How well do first-principles methods describe A15 Cr3Pt?

Lattice constant a. Calculations give 4.614 Å with GGA-PBEsol and 4.636 Å with r²SCAN. Experiment gives 4.712 Å (diffraction) and 4.706 Å (A15).

Volume. Calculations give 12.8 Å³/atom with optPBE-vdW, 12.3 Å³/atom with GGA-PBEsol, 12.19 Å³/atom with HSE06, 12.11 Å³/atom with SCAN, 12.02 Å³/atom with LDA, 12.45 Å³/atom with optB86b-vdW, 12.28 Å³/atom with PET-OMAD-S (machine-learned potential), 12.45 Å³/atom with r²SCAN+SOC, 12.4 Å³/atom with r²SCAN, 12.3 Å³/atom with MS-B86bl, 11.93 Å³/atom with HSEsol, 12.53 Å³/atom with PET-MAD-S 1.6 (machine-learned potential), 12.23 Å³/atom with AM05 and 12.15 Å³/atom with MS0. Experiment gives 13.08 Å³/atom (diffraction) and 13.03 Å³/atom (diffraction).